{"compound": "TeF4", "space_group": "#19", "method": "HSE06+D3", "volume [Å^3/atom]": 15.6, "lab value": "volume = 16.07 Å³/atom (diffraction)"}
{"compound": "Si2TeSe2", "space_group": "#9", "method": "r2SCAN+rVV10", "bulk elastic modulus [GPa]": 11}
{"compound": "ZrHf3N", "space_group": "#6", "method": "DFT (r2SCAN)", "bulk resistivity at room temperature [μΩ·cm]": 50.8}
{"compound": "V3AlO9", "space_group": "#15", "method": "DFT (r2SCAN)", "volume [Å^3/atom]": 14.5}